When Mo2GaC MAX phase (P63/mmc, hexagonal) is calculated with r²SCAN, the unit-cell parameter a is 3.055 angstrom, the lattice parameter c is 13.09 angstrom, the crystal density is 8.585 g/cm³, the mean NN distance is 2.273 angstrom, the min. C–1NN distance is 2.114 angstrom and the longest C–neighbour distance in the first coordination sphere is 2.114 angstrom. Experiment gives it a = 3.01, c = 13.18 Å (powder) and a density of 8.79 g/cm³ (theoretical density from lattice parameters).
When thortveitite-type In2Ge2O7 is calculated with r²SCAN, the unit-cell parameter a is 6.700 angstrom, the b-axis lattice constant is 8.825 angstrom, the lattice parameter c is 4.944 angstrom, the crystal density is 5.665 g/cm³, the mean NN distance is 1.814 angstrom and the conventional-cell β is 102.5 degrees. As measured, it has a = 6.647, b = 8.773, c = 4.918 Å (300 K, X-ray diffraction, on the paper's own axes).
We ran HSE on GaAl3As3Sb (P3m1, trigonal) (-1.2% biaxial strain in the (0001) plane) and found that its unit-cell parameter a is 4.044 angstrom, its lattice parameter c is 13.57 angstrom, its crystal density is 4.298 g/cm³, its mean NN distance is 2.480 angstrom, its min. Sb–1NN distance is 2.570 angstrom and its longest Sb–neighbour distance in the first coordination sphere is 2.657 angstrom.
We ran r²SCAN on Sn4Si3C (P3m1) and found that its unit-cell parameter a is 4.078 angstrom, its lattice parameter c is 13.54 angstrom, its crystal density is 4.861 g/cm³, its mean NN distance is 2.397 angstrom, its min. C–1NN distance is 2.217 angstrom and its longest C–neighbour distance in the first coordination sphere is 2.431 angstrom.
We ran HSE06+D3 on PS (C2/c, monoclinic) (at 2 GPa) and found that its unit-cell parameter a is 9.452 angstrom, its b-axis lattice constant is 8.649 angstrom, its lattice parameter c is 8.492 angstrom, its crystal density is 2.484 g/cm³, its mean NN distance is 2.090 angstrom and its min. P–1NN distance is 2.087 angstrom. In experiments on PS (α, C2/c) at ambient pressure, the density is 2.22 g/cm³. In experiments on PS (C2/c), a = 9.771, b = 9.047, c = 8.746 Å (X-ray diffraction, on the paper's own axes).
We ran GGA-PBEsol on Ti5Te (Cmmm, orthorhombic) (at 8 GPa) and found that its unit-cell parameter a is 4.281 angstrom, its b-axis lattice constant is 12.55 angstrom, its lattice parameter c is 3.584 angstrom, its crystal density is 6.330 g/cm³ and its mean NN distance is 2.711 angstrom.
We ran r²SCAN on PbGe8Si3 (P3m1, trigonal) and found that its unit-cell parameter a is 4.022 angstrom, its lattice parameter c is 20.01 angstrom, its crystal density is 5.168 g/cm³, its mean NN distance is 2.445 angstrom, its min. Ge–1NN distance is 2.397 angstrom and its longest Ge–neighbour distance in the first coordination sphere is 2.713 angstrom.
We ran r²SCAN on Pb5GeSn4 (I-4m2, tetragonal) (at 4 GPa) and found that its unit-cell parameter a is 4.585 angstrom, its lattice parameter c is 32.43 angstrom, its crystal density is 7.713 g/cm³, its mean NN distance is 2.795 angstrom and its average of the 4 shortest interatomic distances from the Pb site is 2.809 angstrom.
When HfSi2GeO8 (Cmm2, orthorhombic) (at 4.5 GPa) is calculated with r²SCAN, the unit-cell parameter a is 6.074 angstrom, the b-axis lattice constant is 6.283 angstrom, the lattice parameter c is 5.764 angstrom, the crystal density is 6.572 g/cm³, the mean NN distance is 1.809 angstrom and the min. Si–1NN distance is 1.754 angstrom.
When HfSnS4 (C2/m, monoclinic) is calculated with r²SCAN+D3(BJ), the unit-cell parameter a is 13.38 angstrom, the b-axis lattice constant is 3.635 angstrom, the lattice parameter c is 6.373 angstrom, the crystal density is 5.135 g/cm³, the mean NN distance is 2.545 angstrom and the conventional-cell β is 117.4 degrees.
When PbO (Imm2, orthorhombic) (+0.8% biaxial strain in the (001) plane) is calculated with r²SCAN, the unit-cell parameter a is 3.601 angstrom, the b-axis lattice constant is 13.98 angstrom, the lattice parameter c is 4.785 angstrom, the crystal density is 9.235 g/cm³, the mean NN distance is 2.275 angstrom and the min. Pb–1NN distance is 2.250 angstrom. Experimentally, unstrained PbO (litharge, P4/nmm) has a density of 9.2 g/cm³.
When WMo3SSe7 (P3m1, trigonal) (at 3 GPa) is calculated with r²SCAN+D3(BJ), the unit-cell parameter a is 3.253 angstrom, the lattice parameter c is 24.98 angstrom, the crystal density is 7.662 g/cm³, the mean NN distance is 2.494 angstrom, the min. S–1NN distance is 2.408 angstrom and the longest S–neighbour distance in the first coordination sphere is 2.408 angstrom.